Calculated properties

Compound	Space group	System	Theory	Remark	E_form [eV/atom]	experiment
BiRuTi2O6	R3	-	PBEsol	-	-2.00	-
PbSi5C2Ge4	Cm	-	PET-OMat-S (machine-learned potential)	-	0.32	-
cubic perovskite PTO	-	-	revPBE	-	-2.12	PbTiO3 (P4mm): formation enthalpy -1195 kJ/mol (298 K)
SnPb4SSe4	C2/m	-	WC	doubtful: it includes the strain energy of another functional's geometry	-0.52	-
AsTe	Fm-3m	-	PBEsol	-	0.07	-
silver metaphosphate	R3m	-	PBE+D2	doubtful: it includes the strain energy of another functional's geometry	-1.24	-
Ag3In4	I4/mmm	-	WC	doubtful: it includes the strain energy of another functional's geometry	0.01	-
CdCoSe2	Cm	-	PBEsol	-	-0.15	-
K3RbSeTe4	Ima2	-	PBEsol+D3	-	-0.61	-
beta-silicon nitride	-	started as P63/m	PBEsol	-	-1.26	formation enthalpy -828 kJ/mol (powder, 298.15 K, fluorine combustion calorimetry)
Hf3V3C4	P3m1	-	r²SCAN	-	-0.61	-
Nb3MoS8	P-6m2	-	TPSS	doubtful: it includes the strain energy of another functional's geometry	-0.99	-
Ti2TaMoSe8	Pmm2	-	LDA	-	-0.92	-
CuSn2	I4/mmm	-	PBE	-	0.09	-
ScGa2AlO6	R3	-	PBE	-	-2.51	-
HgTe	F-43m	-	PET-OMat-S (machine-learned potential)	-	-0.16	formation enthalpy -7.6 kcal/mol (298 K)
Ga4Al2P3As3	P-4m2	-	SevenNet-0 (machine-learned potential)	-	-0.46	-
Ge5S2Se3	Immm	-	PBEsol	-	-0.26	-
Ca2HfRuO6	C2/m	-	PBEsol	-	-2.69	-
Zr2TaNb2N5	Imm2	-	SevenNet-l3i5 (machine-learned potential)	-	-1.25	-
InAl3O6	Cm	-	PBE	-	-2.49	-
MoNbS4	Cmmm	-	r²SCAN	-	-0.81	-
AlGa3Bi4	P-43m	-	PET-MAD-S 1.6 (machine-learned potential)	-	-0.02	-
Zn4GeSiO8	P3m1	-	PBE	doubtful: it includes the strain energy of another functional's geometry	-1.62	-
CsCu4S3	P4/mmm	-	PET-OMat-S (machine-learned potential)	-	-0.42	-
IrPt2	Immm	-	PBE	-	0.09	-
YSc2InN4	Cm	-	PBEsol	-	-1.43	-
Ru2Ge3	P-4c2	-	MACE-MPA-0 (machine-learned potential)	-	-0.34	-
BaSrCrBiS6	F-43m	-	PBE	-	-0.86	-
Ta10Ge3Si3	Fmm2	-	PBEsol	doubtful: it includes the strain energy of another functional's geometry	-0.52	-
InTl2GaSe4	P2/m	-	PET-OMat-S (machine-learned potential)	-	-0.46	-
Pb2ZrHfO6	Fm-3m	-	r²SCAN	-	-2.69	-